{"formula": "EuPtBi", "sg": "P63mc", "xc": "r2SCAN", "calculated VBM–CBM gap [eV]": 0.00}
{"formula": "YPtSi2", "sg": "Immm", "case": "temperature: 1200", "xc": "PET-MAD, by classical dynamics at 300 K", "coefficient of linear thermal expansion (CLTE) at 300 K from MD simulations using a universal machine-learning potential [×10⁻⁶ K⁻¹]": 9.5}
{"formula": "LiMnCrS4", "sg": "Imma", "xc": "PBE", "crystallographic density Dx [g/cm³]": 3.21, "decomposition energy (negative if stable) [meV per atom]": 19, "E_coh [eV/atom]": 3.94, "density of states at the Fermi level [per eV per atom]": 0.04}
{"formula": "GdScSi", "sg": "I4/mmm", "xc": "PBE", "formation energy from the elements [eV/atom]": -0.66}
{"formula": "potassium silver trifluoride", "sg": "Pm-3m", "measured": "KAgF3 (Cmmm): volume 16.10 Å³/atom (diffraction)", "xc": "r2SCAN", "mean atomic volume [Å3/atom]": 16.1}
{"formula": "Rb2LiYSb2", "sg": "P-4m2", "xc": "HSE06", "calculated Eg^dir [eV]": 2.34}
{"formula": "KLiFe2O4", "sg": "Pc", "xc": "r2SCAN", "largest local moment [μ_B]": 3.49, "magnetisation μ0M [T]": 0.00, "energy by which FM order is favored over the best competing order [meV per magnetic atom]": -434}
{"formula": "Ga(OH)F2", "sg": "P1", "xc": "r2SCAN+rVV10", "mean atomic volume [Å3/atom]": 9.3}
{"formula": "CoFe2TiO6", "sg": "R3", "xc": "r2SCAN+U", "mean atomic volume [Å3/atom]": 10.3}
{"formula": "MoBr3", "sg": "R-3", "measured": "MoBr3 (phase not stated): density 4.89 g/cm³", "xc": "r2SCAN", "crystallographic density Dx [g/cm³]": 4.67, "E_coh [eV/atom]": 3.20}
{"formula": "Ti3W2O11Cl2", "sg": "P2_1", "xc": "r2SCAN+rVV10", "crystallographic density Dx [g/cm³]": 4.89, "decomposition energy (negative if stable) [meV per atom]": 38, "E_coh [eV/atom]": 6.31}
{"formula": "Bi2Al4O9", "sg": "Pbam", "measured": "density 6220 kg/m³", "xc": "r2SCAN", "crystallographic density Dx [g/cm³]": 6.21, "decomposition energy (negative if stable) [meV per atom]": -28, "E_coh [eV/atom]": 5.63}